Calculated properties

With PBE, we obtain for hexagonal LaCeBr6 [P-6, No. 174] (-1.5% uniaxial strain along [0001]) a lattice parameter a of 8.267 Å, a cell parameter along the c axis of 4.344 Å, a volumetric mass density of 4.898 g cm⁻³, an average nearest-neighbor distance of 3.056 Å, a shortest La–neighbor distance in the first coordination shell of 3.065 Å and a distance from La to its farthest first-shell neighbor of 3.301 Å.

In the lab, Ge2Bi2Te5 (P-3m1) shows a = 4.3, c = 17.366 Å (trigonal, 293 K) and a density of 7.17 g/cm³ (trigonal, 293 K, from X-ray cell). With r²SCAN+rVV10, we obtain for hexagonal Ge2Bi2Te5 a lattice parameter a of 4.305 Å, a cell parameter along the c axis of 17.48 Å, a volumetric mass density of 7.111 g cm⁻³ and an average nearest-neighbor distance of 3.013 Å.

With PBE, we obtain for Pb2ZrTiO6 [P4/mmm] (at 5 GPa, started as P4/mmm) a lattice parameter a of 5.695 Å, a cell parameter along the c axis of 4.067 Å, a volumetric mass density of 8.177 g cm⁻³, an average nearest-neighbor distance of 2.153 Å and a min. NN distance for Pb of 2.848 Å.

When unstrained Au5Sn (ζ', hcp, R32) is measured, the density is 17.08 g/cm³. When unstrained Au5Sn (R32) is measured, a = 5.092, c = 14.333 Å (diffraction). Calculations on Au5Sn [R32] (+0.75% biaxial strain in the (0001) plane) with r²SCAN (remark: doubtful: the k-mesh, or the interpolation on it, may be too coarse) yield a lattice parameter a of 5.156 Å, a cell parameter along the c axis of 14.48 Å, a volumetric mass density of 16.49 g cm⁻³, an average nearest-neighbor distance of 2.937 Å, a shortest Sn–neighbor distance in the first coordination shell of 2.971 Å and a distance from Sn to its farthest first-shell neighbor of 2.977 Å.

Calculations on trigonal W4S7Se [P3m1, No. 156] (+0.8% biaxial strain in the (0001) plane) with PBE+D3(BJ) yield a lattice parameter a of 3.194 Å, a cell parameter along the c axis of 24.38 Å, a volumetric mass density of 8.007 g cm⁻³, an average nearest-neighbor distance of 2.424 Å, a shortest W–neighbor distance in the first coordination shell of 2.408 Å and a distance from W to its farthest first-shell neighbor of 2.526 Å.

With LDA, we obtain for tetragonal HfZrSi2O8 [I-4m2, No. 119] (-3% biaxial strain in the (001) plane) a lattice parameter a of 6.346 Å, a cell parameter along the c axis of 6.059 Å, a volumetric mass density of 6.178 g cm⁻³, an average nearest-neighbor distance of 1.679 Å, a shortest Zr–neighbor distance in the first coordination shell of 2.039 Å and a distance from Zr to its farthest first-shell neighbor of 2.279 Å.

When MoN (hexagonal) is measured, the density is 9.2 g/cm³ (298 K). Calculations on MoN [P63/mmc] with PBE yield a lattice parameter a of 2.855 Å, a cell parameter along the c axis of 11.39 Å, a volumetric mass density of 9.080 g cm⁻³, an average nearest-neighbor distance of 2.163 Å, a shortest Mo–neighbor distance in the first coordination shell of 2.147 Å and a distance from Mo to its farthest first-shell neighbor of 2.210 Å.

With PBEsol, we obtain for a sheet of ZrTi2SnS8 a lattice parameter a of 3.509 Å, a cell parameter along the b axis of 12.20 Å, an average nearest-neighbor distance of 2.437 Å, a vertical distance between the top and bottom atoms of 3.266 Å, a shortest Ti–neighbor distance in the first coordination shell of 2.340 Å and a distance from Ti to its farthest first-shell neighbor of 2.529 Å.